Calculated properties

formula  space group  system  measured  method  remark  result
trigonal ordered In0.5Ga0.5P0.25As0.75  P3m1  -  -  r²SCAN  without LO-TO splitting  highest zone-center phonon frequency 330 cm-1
MgGa2SiSb4  I-42m  -  -  GGA-PBEsol  -  volume 29 Å³/atom
Ta2AuAl  Cmm2  on the lattice of Ta2AuZn  -  rev-vdW-DF2  -  theoretical band gap 0.0 eV
tetragonal TaTiCo6  P4/mmm  -  -  HSE  -  density of states within about 0.2 eV of the Fermi level 0.215 states/eV per atom
cubic ZrAu2Ga  Fm-3m  same cell size and shape as ZrCu2Ga  -  HISS+SOC  -  theoretical band gap 0.0 eV
rhombohedral ordered MgSe0.5Te0.5  R-3m  -  -  GGA-PBEsol  -  hole mass (harmonic mean over directions) 0.297 m_e; shear modulus (Hill average) 37.43 GPa; Young's modulus (Hill average) 92.10 GPa; energy relative to the P3m1 structure -16.11 meV/atom; Poisson's ratio (Hill average) 0.230
rhombohedral AlTe  R3m  -  -  HSE06+D3(BJ)  -  theoretical band gap 1.5 eV
orthorhombic SiC  Imm2  pressurized to 15 GPa  SiC (3-layer polytype, F-43m) at ambient pressure: highest zone-centre phonon 795 cm⁻¹ (Raman)  r²SCAN  without LO-TO splitting  highest zone-center phonon frequency 966 cm-1
monoclinic RbBe2F5  C2  +6.75% [001]/[010] shear strain  -  PET-OMAD-S (machine-learned potential)  -  energy relative to the unstrained cell 2.662 meV/atom; shear stress 0.878 GPa
Li2RuGa3  R-3m  -  -  r²SCAN  -  lattice constant a 5.338 Å; lattice constant c 11.71 Å; density 5.586 g/cm³; mean distance to the nearest neighbour 2.601 Å; mean distance from Li to its 16 nearest neighbours 3.058 Å
tetragonal AlHfZn  I4mm  -  -  DFT-LDA  -  formation energy -0.2 eV/atom
monoclinic ordered K0.25Na0.25Li0.5BeSb0.5P0.5  Cm  -  -  r²SCAN  -  elastic Debye temperature 379.2 K
tetragonal KBTiO4  I-4  -  -  r²SCAN  -  theoretical smallest direct gap 4.608 eV
monoclinic Ba6S5  C2/m  -  -  PET-MAD-S 1.6+D3(BJ) (machine-learned potential)  -  lowest optical phonon at the zone centre (negative if imaginary) 65.81 cm⁻¹
AlN  P42/mnm  at 6 GPa  AlN (F-43m): highest zone-centre phonon 646 cm⁻¹ (film, infrared spectroscopic ellipsometry)  r²SCAN  without LO-TO splitting  highest zone-center phonon frequency 859 cm-1
hexagonal CdSe  -  (10-10) biaxial strain, ε = +0.5%  -  r²SCAN  without LO-TO splitting  highest zone-center phonon frequency 182 cm-1
monoclinic ReSeTe  Pm  -  -  rVV10  -  density of states within about 0.2 eV of the Fermi level 0.305 states/eV per atom; shear modulus (Hill average) 22.14 GPa; Young's modulus (Hill average) 56.89 GPa; Poisson's ratio (Hill average) 0.285
orthorhombic ordered AlP0.2As0.2Sb0.6  Imm2  pressurized to 3 GPa  -  r²SCAN+D3(BJ)  -  lowest optical phonon at the zone centre (negative if imaginary) 54.67 cm⁻¹
tetragonal SrC2  P4_2/mnm  -  SrC2 (I4/mmm): volume 19.09 Å³/atom (diffraction)  DFT-LDA  -  volume 19 Å³/atom
rhombohedral CsBiSTe  R3m  -  -  HSE  -  theoretical smallest direct gap 2.069 eV
Y3Ru2Ni  P4/mmm  +1% biaxial strain in the (110) plane  -  HSE  -  theoretical band gap 0.0 eV
hexagonal SrLiSb  P-6m2  same cell size and shape as SrLiBi  -  HSE  without LO-TO splitting  highest zone-center phonon frequency 353 cm-1
monoclinic In2Al2N3Sb  Pm  (100) biaxial strain, ε = +1.5%  -  r²SCAN  -  longest distance from N to its first shell of neighbours 2.028 Å; strain normal to the (100) plane -0.971 %
tetragonal La2AsTe  P4/mmm  same cell size and shape as La2AsSe  -  SevenNet-0 (machine-learned potential)  -  lowest optical phonon at the zone centre (negative if imaginary) 40.91 cm⁻¹
Pb3Sn3Se2Te4  C2/m  -  -  PET-MAD-S 1.6 (machine-learned potential)  -  formation energy -0.4 eV/atom
trigonal InAu2ZnGa  P3m1  -  -  GGA-PBEsol  -  lowest optical phonon at the zone centre (negative if imaginary) 41.10 cm⁻¹
L10 VPt  -  +1% uniaxial strain parallel to [001]  -  r²SCAN  without LO-TO splitting  highest zone-center phonon frequency 223 cm-1
tetragonal Sc2AsN  P4/mmm  -  -  PET-OMat-S (machine-learned potential)  -  volume 16 Å³/atom
rhombohedral CaHgCl2  R-3m  -  -  PET-MAD-S 1.6 (machine-learned potential)  -  volume 34 Å³/atom
hexagonal Au6InSn  P-6m2  -  -  DFT-LDA  -  formation energy -0.1 eV/atom
Ga4N2PSb  Cm  -  -  SevenNet-l3i5 (machine-learned potential)  -  shear modulus (Hill average) 14.77 GPa; Young's modulus (Hill average) 39.94 GPa; Poisson's ratio (Hill average) 0.352; longitudinal speed of sound in a polycrystal 3.657 km/s; transverse speed of sound in a polycrystal 1.747 km/s; elastic Debye temperature 216.5 K
orthorhombic Hf2Ta2CN3  Cmmm  -  -  r²SCAN+SOC  -  formation energy -1.3 eV/atom